First-principles data

formula  symmetry  case  lab value  functional  remark  result
MgLiSn  F-43m  under uniaxial strain of +2% in the [111] direction  -  PBEsol  -  volume 21.5 Å³/atom
K2Hg3Ge2Te8  C2  -  -  PBE+D3(BJ)  doubtful: it includes the strain energy of another functional's geometry  formation energy -0.26 eV/atom
ordered Ge1.5Si1.5N4  P-6  -  -  PBEsol  -  volume 11.4 Å³/atom
wurtzite aluminum antimonide  -  -  AlSb (zincblende, F-43m): bulk modulus = 58 GPa  PBEsol  -  bulk modulus 54 GPa
TiMoSi  F-43m  -  -  MACE-MPA-0 (machine-learned potential)  -  volume 17.2 Å³/atom
NbMo  Pm-3m  -  -  LDA  without LO-TO splitting  highest zone-center phonon 261 cm-1
RhCu3  Cmme  pressure: 6 GPa  -  PET-OMat-S (machine-learned potential)  -  volume 12.3 Å³/atom
Si2CGe  P3m1  +0.75% uniaxial strain along [1-100]  -  PBEsol  -  volume 14.9 Å³/atom
AlGa2As3  P3m1  -  -  r2SCAN  -  volume 22.8 Å³/atom
BiSbTe3  -  2D form  -  PBE  -  electron affinity 4.48 eV
PdCo3  Cmmm  -  -  PBE  -  volume 12.2 Å³/atom
SnO  Pmn21  +1.8% shear strain between [001] and [100]  unstrained SnO (P4/nmm): band gap = 0.7 eV  LDA (VWN)  -  calculated band gap 1.25 eV
ordered In0.75Al0.25N  P3m1  -  -  PET-OMAD-S (machine-learned potential)  -  shear modulus (Hill average) 56.02 GPa; Young's modulus (Hill average) 148.6 GPa; elastic constant C11 216.8 GPa; elastic constant C12 105.6 GPa; elastic constant C13 94.86 GPa; elastic constant C33 263.1 GPa
TiHfCN  Cm  -  -  PET-OMAD-S (machine-learned potential)  -  lowest optical phonon at the zone centre (negative if imaginary) 124.4 cm⁻¹
Tl3SbTe3  R3m  -  -  PBE  without LO-TO splitting  highest zone-center phonon 153 cm-1
CaBe2N2  P-3m1  -  -  LDA  -  calculated band gap 1.83 eV